pyrochlore Gd2O7Ti2; HSE06; theoretical widest gap near the Fermi level 4.452 eV; theoretical gap between filled and empty levels 4.452 eV; largest spin moment on one atom 6.830 μB; vs experimental value: band gap 3.5 eV (cubic pyrochlore), ordered moment 1.9 μB (pyrochlore, for Gd, 0.25 K, less ordered Gd sublattice (1/4 of sites), 4-k model, neutron diffraction)
AgAu5Ga in P4/mmm, Li_Ga defect, 1 of 4 replaced; HSE06 (remark: doubtful: it includes the strain energy of another functional's geometry); substitution energy -0.1 eV
LaYNiCu in Amm2, (010) surface, 7.5 Å film; PBEsol; work function 3.1 eV
CsPo in P63/mmc, (11-20) facet, 12.4 Å slab; PBEsol+D3; surface energy 0.3 J/m2
AlNiSc2 in P4/mmm; mBEEF; density of states within about 0.2 eV of the Fermi level 0.557 states/eV per atom; mean Fermi velocity 3.923 10⁵ m/s
orthorhombic Al6Mn, Pt_Al defect (site 2 of 3), 1 of 24 replaced; PBEsol; density of states within about 0.4 eV of the Fermi level 0.400 states/eV per atom
V2MoGe6 in C222; MACE-MPA-0 (machine-learned potential); shear modulus (Hill average) 102.5 GPa; Young's modulus (Hill average) 252.1 GPa; Poisson's ratio (Hill average) 0.230; longitudinal speed of sound in a polycrystal 6.109 km/s; transverse speed of sound in a polycrystal 3.620 km/s; elastic Debye temperature 484.6 K
AgAuIn in I4mm, V_In (q = 0) defect, 27-atom cell, chemical potentials of the pure elements; PET-OMAD-S (machine-learned potential); defect formation energy 1.0 eV
ClGdO in P4/nmm; r2SCAN; net moment 2.3 μB/atom
As4BeCdSn2 in I-4; HSE06; theoretical band gap 0.8 eV
GaNV3 in Cmcm, Vac_V (q = 0) defect (site 2 of 2), 30-atom host supercell; HSE06; density of states within about 0.4 eV of the Fermi level 0.442 states/eV per atom
O3SiV in C2/c; r2SCAN (remark: not the ground state); theoretical band gap 1.0 eV
AlCl3, Sn_Al defect in a sheet, 1 of 8 replaced; PBEsol; electron affinity 5.5 eV
ordered HfSnS1.5Se2.5 in P3m1, Se_Sn (q = 0) defect (next to 6 Se), 36-atom cell, chemical potentials of the pure elements; rVV10; defect formation energy 1.3 eV
Nb3Ta10 in P-1, (010) facet, 10.8 Å slab; r²SCAN+SOC; theoretical band gap 0.0 eV
AuBa2Mg in P4/mmm, (110) facet, 5.7 Å slab; HSE06; theoretical band gap 0.0 eV
PdPtSi4 in R-3m, (11-20) facet, 8.2 Å slab; HSE06; density of states within about 0.2 eV of the Fermi level 0.149 states/eV per atom
IrNb8 in Fmmm, (010) facet, 9.7 Å slab; r2SCAN; work function 3.9 eV
SSi in Cmc21; HSE06+D3; theoretical band gap 0.9 eV
BaV3O8 in P21/m, Sr substituting for Ba, 1 in 4; HSE06; theoretical gap between filled and empty levels 2.783 eV; net spin moment of the cell 4 μB; largest spin moment on one atom 0.766 μB
Ca2NI in P63/mmc, La substituting for Ca, 1 in 16; AM05 (remark: doubtful: it includes the strain energy of another functional's geometry); substitution energy 0.4 eV
CuGaTa4 in I422, V_Ta (q = 0) defect, 24-atom host supercell; HSE06; density of states within about 0.4 eV of the Fermi level 0.581 states/eV per atom
ScZn2Zr, (010)-cut slab, around 14 Å thick, {110} surface in the parent cubic setting, substitutional Li on the outermost Sc sites; PBEsol; work function 4.0 eV
LaIr2Al2 in P4/nmm; optB88-vdW; density of states within about 0.2 eV of the Fermi level 0.482 states/eV per atom
IrRh in R-3m, Co_Ir defect, 1 of 16 replaced; PBEsol; substitution energy 0.2 eV
CrHfP, (001)-cut slab, thickness ~8 Å, Zr replacing the outermost Hf atoms; mBEEF; density of states within about 0.2 eV of the Fermi level 0.653 states/eV per atom
β-As2Co2O7 in C2/m, (110) facet, 5.0 Å slab; r²SCAN+rVV10; electron affinity 5.0 eV
F3KMn in I4/mcm; AM05; largest spin moment on one atom 4.479 μB; vs experimental value: F3KMn (Pnma): ordered moment 4.8 μB (for Mn, 10 K, neutron powder diffraction)
In4Al2P3Sb2As in R3; HSE06 (remark: doubtful: it includes the strain energy of another functional's geometry); energy of formation -0.3 eV/atom
orthorhombic MgSiN2 in Pna21, Rh substituting for Mg, 1 in 8; HSE06; theoretical widest gap near the Fermi level 2.391 eV; theoretical gap between filled and empty levels 2.391 eV; net spin moment of the cell 1 μB; largest spin moment on one atom 0.628 μB; vs experimental value: undoped MgSiN2 (wurtzite-type superstructure, orthorhombic, Pna21): band gap 5.6 eV (powder, X-ray absorption and emission spectroscopy)
CuI2Br in P21/m; SevenNet-l3i5 (machine-learned potential); bulk modulus 14 GPa
F6GaNiTl in P312, (11-20) facet, 7.8 Å slab; HISS; net moment 0.2 μB/atom